MgO3Si (No. 161), uniaxial strain ε = -1.5% along [0001]
functional: rigid-ion Morse (force field)
volume: 8.8 A^3/atom
experiment: unstrained MgO3Si (Pbca): volume = 10.43 Å³/atom (diffraction)

CdHgZnS3 (P3m1), -2% biaxial strain in the (0001) plane
functional: GGA-PBE
out-of-plane strain normal to (0001): 1.522 %

strontianite (CO3Sr)
functional: rSCAN
remark: doubtful
reciprocal of the direction-averaged inverse hole effective mass: 1.975 m₀

rocksalt FRb (No. 225)
functional: r²SCAN
volume: 22.4 A^3/atom
experiment: volume = 22.43 Å³/atom (diffraction)

Ge3Si7Sn2 (No. 156)
functional: SevenNet-0 (machine-learned potential)
volume: 23.3 A^3/atom

Ge3N8Si3 (No. 174), +1% equibiaxial strain in (0001)
functional: GGA-PBEsol
⟨σ_∥⟩ (tension positive): 4.606 GPa

NaMgAlSe3 (C2/c)
functional: PBE0@PBE
calculated direct band gap: 2.844 eV

μ-Co6Ta7
functional: optB88-vdW
average DOS within approximately ±0.4 eV of the Fermi level: 1.011 states/eV per atom

ScAl7N8 (Cm)
functional: SCAN
calculated bandgap: 4.62 eV

GeMg2O6Zr (No. 146)
functional: PBE0@PBE
calculated direct band gap: 6.603 eV

WC3O8 (C2)
functional: GGA-PBE
calculated bandgap: 0.00 eV

Nb2CS2, sheet, +2% uniaxial strain along a shortest lattice vector
functional: DFT-LDA
⟨d_NN⟩: 2.307 Å
thickness excluding van der Waals radii: 5.585 Å
shortest bond length from S to its first coordination sphere: 2.471 Å
longest center-to-vertex distance in the S coordination polyhedron: 2.480 Å
in-plane transverse strain: -0.446 %

O6Pb2TiZr (No. 38)
functional: GGA-PBEsol
longest center-to-vertex distance in the Zr coordination polyhedron: 2.316 Å

1T-Se2Sn (No. 164)
functional: GW (G₀W₀@PBEsol)
calculated bandgap: 0.70 eV
experiment: band gap = 1.02 eV

CrO5Zr (No. 6)
functional: GGA-PBEsol
volume: 12.2 A^3/atom

Mg2SiO4 (Pbam)
functional: HSE06@PBE
calculated direct band gap: 6.474 eV
experiment: Mg2SiO4 (forsterite, Pnma): optical gap = 7.5 eV (single crystal, onset of absorption, possibly excitonic, band gap may be higher, optical transmission)